Compound & Symmetry & System & Functional & Result & measured \\
\hline
Al$_{2}$B$_{3}$Sb$_{5}$ & #160 & - & GGA-PBEsol & ΔH$_{f}$ 0.4 eV atom⁻¹ & - \\
h-O$_{3}$W & #191 & +0.5% uniaxial strain along [11-20] & GGA-PBE & lattice constant c 3.833 Å; density 6.229 g/cm3; avg. NN distance r$_{NN}$ 1.920 Å; shortest center-to-vertex distance in the W coordination polyhedron 1.917 Å; longest W bond length in the first coordination shell 1.928 Å; ⟨ε$_{⊥}$⟩ -0.068 % & unstrained O3W (P6/mmm): a = 7.298, c = 3.899 Å (diffraction); unstrained O3W (monoclinic, P21/c): density 7.2 g/cm³ \\
NiPSc & #216 & - & WC & Hill-averaged shear modulus G$_{H}$ 76.58 GPa; E$_{Hill}$ 194.8 GPa; elastic stiffness coefficient c$_{11}$ 239.9 GPa; elastic stiffness coefficient c$_{12}$ 93.64 GPa; elastic stiffness coefficient c$_{44}$ 78.97 GPa & - \\
CuMg$_{2}$O$_{3}$ & #71 & -1.6% uniaxial strain along [010] & MACE-MPA-0 (machine-learned potential) & strain-induced change in total energy 1.303 meV/atom; uniaxial stress (tension positive) -2.783 GPa & - \\
Li$_{2}$NbO$_{6}$Ta & #146 & +2.4% biaxial strain in the (0001) plane, other dimensions held & HSE & computed smallest valence-to-conduction band gap at the same k-point 4.958 eV & - \\
O$_{6}$Si$_{2}$Sn & #5 & - & GGA-PBEsol & density 3.532 g/cm3; avg. NN distance r$_{NN}$ 1.662 Å; lattice parameter a 9.200 Å; unit-cell edge length b 4.869 Å; lattice constant c 5.686 Å; interaxial angle β in the conventional cell 90.71 deg & - \\
AuCrTe$_{2}$ & #164 & - & GGA-PBE & mean atomic volume 24 Å^3/atom & - \\
Bi$_{2}$SeTe$_{2}$ & - & two-dimensional crystal, -1% biaxial strain in its plane & GGA-PBEsol & strain-induced change in total energy 1.600 meV/atom; avg. in-plane σ$_{2D}$ (tension > 0) -0.810 N/m & - \\
AlGaInO$_{6}$Sc & #8 & +0.75% biaxial strain in the (001) plane & GGA-PBE & computed bandgap 2.7 eV & - \\
Al$_{3}$As$_{4}$In & #160 & - & CHGNet 0.3.0 (machine-learned potential) & mean atomic volume 25 Å^3/atom & - \\
Ge$_{2}$LaPd$_{2}$ & #139 & -4.5% uniaxial strain along [001] & GGA-PBEsol & density of states N(E) averaged over approximately E$_{F}$ ± 0.2 eV 0.485 states/eV per atom; strain-induced change in total energy 12.07 meV/atom; uniaxial stress (tension positive) -4.322 GPa & - \\
CdTe$_{3}$Zn$_{2}$ & #119 & +1.5% shear strain between [001] and [110] & PET-MAD-S 1.6 (machine-learned potential) & wavenumber of the lowest-lying optical phonon at the Brillouin zone centre (negative if imaginary) 42.75 1/cm & - \\